## CsCl-type LiAu
DFT (PBE) results
mean density of states in a window of roughly ±0.2 eV centred on EF: 0.237 states/eV per atom

## ZnSiN2 [R3m]
PBE+D3(BJ) results
elastic-constant Debye temperature TD: 667.9 K

## monoclinic ordered InSe0.25S0.75 [Pm]
HSE06@PBE results
calculated energy gap: 1.34 eV

## La2YLuO6 [P3m1]
DFT-LDA results
directionally averaged hole effective mass (harmonic mean): 3.568 m0

## tetragonal Ba2ZrTaO6 [P4/mmm]
r2SCAN meta-GGA results
lattice parameter along the a axis: 4.147 Å
c: 8.320 Å
ρ: 7.460 g cm⁻³
mean NN distance: 2.229 Å

## orthorhombic ordered Sc0.8In0.2N [Immm], -0.75% biaxial strain in the (100) plane
DFT (PBEsol) results
lattice parameter along the a axis: 3.210 Å
cell length b: 4.478 Å
c: 15.79 Å
ρ: 5.335 g cm⁻³
mean NN distance: 2.216 Å
min. N–1NN distance: 2.193 Å

## HfW3Si4 [Pmm2]
DFT (PBE) results
remark: doubtful: it includes the strain energy of another functional's geometry
heat of formation: -0.11 eV atom⁻¹

## trigonal ordered HgS0.5Se0.5 [P3m1]
PBE0 results
remark: doubtful: the run may have ended in a false, metastable or unconverged electronic or spin state
calculated energy gap: 0.56 eV

## rhombohedral Sc4In3N7 [R-3m], R-3m order with 14% unlike pairs
DFT (PBE) results
lattice parameter along the a axis: 3.257 Å
c: 55.63 Å
ρ: 6.066 g cm⁻³
mean NN distance: 2.292 Å

## L12 Fe3Pt [Pm-3m]
DFT (PBEsol) results
average volume per atom: 12.5 A^3/atom
expt.: volume 14.49 Å³/atom (diffraction)

## monoclinic Mg2GeSiN4 [Pc]
rSCAN results
directionally averaged hole effective mass (harmonic mean): 1.553 m0

## monoclinic Ge2Sb2Te5 [Cm]
PET-OMat-S (machine-learned potential) results
heat of formation: -0.08 eV atom⁻¹
expt.: Ge2Sb2Te5 (layered tetradymite-like, P-3m1): formation enthalpy -96.16 kJ/mol (298 K, silver-saturated, extrapolated from 455-505 K, EMF of galvanic cells)

## rhombohedral B7N4P3 [R3m]
DFT (PBEsol) results
calculated energy gap: 0.00 eV

## VNb2N3 [Immm]
LAK results
mean density of states in a window of roughly ±0.2 eV centred on EF: 0.394 states/eV per atom
spin polarization near the Fermi level: 20.79 %
maximum spin magnetic moment on a single atom: 1.887 μ_B

## 2H-CuGaO2 [P63/mmc], +3% biaxial strain in the (0001) plane
r²SCAN+D3(BJ) results
calculated direct band gap: 2.075 eV
expt.: CuGaO2 (Pna21): optical gap 1.47 eV (at an unstated temperature, by diffuse reflectance, on a powder)

## tetragonal Gd2Ag3Cd8 [I-42m]
PBE+U results
lattice parameter along the a axis: 10.65 Å
c: 10.69 Å

## tetragonal Ba4PbSn5O15 [P4/mmm], -2% biaxial strain in the (001) plane
DFT (PBE) results
ΔE vs. the undeformed cell: 11.27 meV atom⁻¹
mean in-plane normal stress in the tension-positive convention: -6.226 GPa

## tetragonal VMoZn6 [P4/mmm], +0.8% biaxial strain in the (100) plane
DFT (PBEsol) results
c: 7.632 Å
ρ: 8.246 g cm⁻³
mean NN distance: 2.653 Å
min. V–1NN distance: 2.648 Å
maximum distance from V to its first-shell neighbors: 2.670 Å
strain perpendicular to the (100) plane: -0.734 %

## monoclinic TiS3 [P21/m]
optB88-vdW results
average volume per atom: 18.8 A^3/atom
expt.: volume 18.12 Å³/atom (293 K, diffraction)

## TiO2 [P3221], -1.6% biaxial strain in the (0001) plane
Buckingham (force field) results
average volume per atom: 21.2 A^3/atom
expt.: unstrained TiO2 (P42/mnm): volume 10.41 Å³/atom (diffraction)

## tetragonal CuO [P42/mmc]
DFT (PBEsol) results
heat of formation: -0.65 eV atom⁻¹
expt.: CuO (tenorite, C2/c): formation enthalpy -157.3 kJ/mol (298 K)

## orthorhombic AgCu2Sn [Pmn21], +0.5% biaxial strain in the (001) plane
PET-OMAD-S (machine-learned potential) results
ΔE vs. the undeformed cell: 0.300 meV atom⁻¹
mean in-plane normal stress in the tension-positive convention: 0.684 GPa

## monoclinic ordered Mg0.875Zn0.125O [P2/m], +1.5% biaxial strain in the (010) plane
rigid-ion Morse (force field) results
average volume per atom: 9.7 A^3/atom

## monoclinic Co2Cu2As [P2]
DFT (PBE) results
net magnetization: 0.00 Bohr magnetons per atom

## monoclinic Nb3AsP2 [C2], +1.6% biaxial strain in the (100) plane
r2SCAN meta-GGA results
strain perpendicular to the (100) plane: -0.989 %

## hexagonal MnTe [P63/mmc]
DFT-LDA results
remark: doubtful
mean density of states in a window of roughly ±0.2 eV centred on EF: 0.526 states/eV per atom

## orthorhombic Ag2PbGeTe4 [Ama2], -2.4% biaxial strain in the (001) plane, other dimensions held
DFT (PBEsol) results
ΔE vs. the undeformed cell: 8.158 meV atom⁻¹
mean in-plane normal stress in the tension-positive convention: -1.798 GPa

## orthorhombic MgSiN2 [Pna21], on the lattice of MnSiN2
DFT (PBEsol) results
directionally averaged hole effective mass (harmonic mean): 1.493 m0

## orthorhombic ordered Sn0.7Si0.3 [Imm2]
DFT (PBEsol) results
average volume per atom: 23.9 A^3/atom

## hcp Ru [P63/mmc], -1% biaxial strain in the (0001) plane
CHGNet 0.3.0 (machine-learned potential) results
remark: without LO-TO splitting
top zone-centre optical mode: 96 1/cm

## trigonal Pt3SeS5 [P3m1], +3% biaxial strain in the (0001) plane, other dimensions held
rev-vdW-DF2 results
mean NN distance: 2.453 Å
min. Pt–1NN distance: 2.441 Å
maximum distance from Pt to its first-shell neighbors: 2.515 Å

## antiperovskite Sr3SnO [Pm-3m]
WC results
average volume per atom: 26.4 A^3/atom